Compound	Space group	System	Method	Remark	Cell volume per atom [Å³ per atom]	observed
FePdPt₂	P4/mmm	+0.75% strain applied along the [110] axis	hybrid DFT (HSE06)	-	15	-
ordered Cd₀.₆Hg₀.₄Se	R3m	biaxial ε_∥ = +1%, (101̄0) plane	DFT (PBEsol)	-	29	-
ordered LiGaSe₀.₅S₁.₅	C2	-	HISS+SOC	-	20	-
BaPd2Sn2	C2/m	+1.6% uniaxial strain along [100]	DFT (r2SCAN)	-	26	-
CsKNaAu3Bi2	R3m	-	r2SCAN+SOC	-	31	-
BaCdAu2Ga	I-4m2	-	MS-PBEl	-	25	-
Ca₃As₂	P3̄m1	-	hybrid DFT (HSE06)	doubtful: it relaxed to a cell whose proportions differ from the given one's by over 8%	29	-
ordered Ba₀.₅Sr₀.₅In₀.₇₅Ga₀.₂₅Al	I4mm	-	hybrid DFT (HSE06)	-	29	-
NbFeSb	F4̄3m	-	MS-B86bl	-	17	-
InGa2N2As	Imm2	-	DFT (PBEsol)	-	16	-
ordered In₀.₅Al₀.₅P₀.₅Sb₀.₅	Pmm2	P = 1.5 GPa	PET-OMat-S (machine-learned potential)	-	27	-
4H-GaSe	-	-2% strain applied along the [112̄0] axis	r2SCAN+D3(BJ)	-	24	unstrained GaSe (P63mc): volume = 24.41 Å³/atom (diffraction)
ordered MgS₀.₄Se₀.₆	Imm2	-	SOGGA	-	24	-
MgBeC4	Cmmm	-	DFT (r2SCAN)	-	11	-
Al4Nb7Mo	I4/mmm	-	hybrid DFT (HSE06)	-	17	-
Mg2SeTe	R3m	-1.2% biaxial strain in the (0001) plane	DFT (PBEsol)	-	29	-